DFT results

Compound & Space group & System & Functional & Remark & Result & experiment \\
\hline
Sr$_{5}$BaSSe$_{3}$Te$_{2}$ & #8 & -1.6% axial strain in the [100] direction & DFT (r2SCAN) & - & E(ε) − E(0) 2.207 meV/atom; uniaxial stress (tension positive) -1.344 GPa & - \\
Ca$_{4}$LiB$_{3}$N$_{6}$ & #229 & - & DFT (PBEsol) & doubtful: two programs disagree under PBEsol & minimum optical phonon frequency ω$_{min}$ at the Γ point (imaginary modes negative) 138.8 cm^-1 & - \\
Mo$_{2}$VN$_{3}$ & #155 & - & vdW-DF-cx & doubtful: it includes the strain energy of another functional's geometry & enthalpy of mixing ΔH$_{mix}$ from the P$\bar{6}$m2 end members MoN and VN -24.19 meV/atom & - \\
Al$_{6}$InSb$_{3}$As$_{4}$ & #12 & at 4 GPa & HSEsol & - & atomic volume 20 Å³ per atom & - \\
ZnSr$_{2}$O$_{3}$ & #71 & - & r2SCAN+rVV10 & doubtful & CBM effective mass 0.63 m₀ & - \\
Ga$_{2}$TeS & #186 & +1.6% equibiaxial strain in (0001) & r2SCAN+D3(BJ) & - & atomic volume 26 Å³ per atom & - \\
Mo3CuAl4 & P4/mmm & - & r2SCAN+SOC & - & atomic volume 15 Å³ per atom & - \\
tetragonal strontium carbide & #139 & -3% equibiaxial strain in (001) & SCAN0 & - & calculated electronic band gap 3.7 eV & - \\
NbNi8 & I4/mmm & - & DFT (PBEsol) & - & formation energy per atom -0.1 eV atom⁻¹ & - \\
SnCa$_{6}$O$_{8}$ & #225 & - & DFT (PBEsol) & without LO-TO splitting & maximum zone-center phonon frequency (no LO-TO splitting) 524 cm^-1 & - \\
LaMg$_{2}$As$_{2}$ & #164 & - & DFT (PBEsol) & without LO-TO splitting & maximum zone-center phonon frequency (no LO-TO splitting) 275 cm^-1 & - \\
AlAg$_{6}$Cd & #187 & - & DFT (r2SCAN) & - & calculated electronic band gap 0.0 eV & - \\
BaAlIn2Ge & Imm2 & - & DFT (r2SCAN) & - & ρ(300 K) 38 μΩ-cm & - \\
A15 SnV$_{3}$ & #223 & -1.5% axial strain in the [110] direction & PET-MAD-S 1.6 (machine-learned potential) & - & atomic volume 15 Å³ per atom & unstrained SnV3 (Pm-3n): volume 15.23 Å³/atom (diffraction) \\
Cu2InAlO4 & C2/m & - & DFT (r2SCAN) & - & elastic-constant Debye temperature T$_{D}$ 461.1 K & - \\
indium phosphide (InP) & #87 & at 0.5 GPa & DFT (PBEsol) & - & atomic volume 21 Å³ per atom & InP (F-43m) at ambient pressure: volume 25.03 Å³/atom (diffraction) \\
CdMgSSe & #25 & +1.6% biaxial strain parallel to (010), zero out-of-plane strain & DD-RSH-CAM & - & calculated smallest direct gap 3.049 eV & - \\
AlB$_{6}$N$_{4}$P$_{3}$ & #160 & +3% equibiaxial strain in (0001) & DFT (PBEsol) & - & minimum optical phonon frequency ω$_{min}$ at the Γ point (imaginary modes negative) 100.4 cm^-1 & - \\
SnZn$_{6}$O$_{8}$ & #225 & - & optPBE-vdW & - & directional harmonic mean hole mass ⟨1/m$_{h}$*⟩⁻¹ 0.883 m₀; G$_{VRH}$ 51.78 GPa; Young's modulus E in the Hill approximation 137.6 GPa; elastic stiffness constant C$_{11}$ 178.2 GPa; elastic stiffness constant C$_{12}$ 111.9 GPa & - \\
Ti3NbCN3 & P4/mmm & - & mBEEF & - & calculated electronic band gap 0.0 eV & - \\
Zr2SSeTe2 & P3m1 & on the lattice of Mo2SSeTe2 & mTASK & - & average DOS within approximately ±0.2 eV of the Fermi level 0.739 states/eV per atom & - \\
SnPbSSe & #10 & -0.5% axial strain in the [100] direction & DFT (r2SCAN) & - & atomic volume 27 Å³ per atom & - \\
InTlK$_{2}$I$_{4}$ & #10 & - & MACE-MPA-0 (machine-learned potential) & - & minimum optical phonon frequency ω$_{min}$ at the Γ point (imaginary modes negative) 23.92 cm^-1 & - \\
Mn$_{3}$Mg$_{3}$Se$_{4}$Te$_{2}$ & #156 & +3% equibiaxial strain in (0001) & DFT (PBEsol) & not the ground state & maximum spin magnetic moment on a single atom 4.388 Bohr magnetons; E(ε) − E(0) 10.26 meV/atom; ⟨σ$_{∥}$⟩ (tension positive) 1.989 GPa & - \\
ScSr$_{2}$SbO$_{6}$ & #87 & -0.8% equibiaxial strain in (110) & r2SCAN+rVV10 & - & E(ε) − E(0) 1.893 meV/atom; ⟨σ$_{∥}$⟩ (tension positive) -2.979 GPa & - \\
GaMoSb & #107 & - & hybrid DFT (HSE06) & - & average DOS within approximately ±0.4 eV of the Fermi level 0.092 states/eV per atom & - \\
PdPtRuW & #47 & - & DFT (PBEsol) & - & polycrystalline shear wave velocity 2.922 km s⁻¹; elastic-constant Debye temperature T$_{D}$ 398.5 K & - \\
ScGa4N5 & I4/m & - & hybrid DFT (HSE06) & - & calculated electronic band gap 2.8 eV & - \\
ZnAuNb & #63 & - & DFT (PBEsol) & - & average DOS within approximately ±0.2 eV of the Fermi level 0.773 states/eV per atom & - \\
Pb$_{2}$FeMnLa & #119 & - & LAK & not the ground state & magnetic moment 1.4 μB per atom & - \\
GeIBr2 & C2/m & at 2 GPa & DFT-LDA & - & calculated smallest direct gap 2.083 eV & - \\
zinc silicate (Zn$_{2}$SiO$_{4}$) & #121 & - & MACE-MPA-0 (machine-learned potential) & - & minimum optical phonon frequency ω$_{min}$ at the Γ point (imaginary modes negative) 132.6 cm^-1 & - \\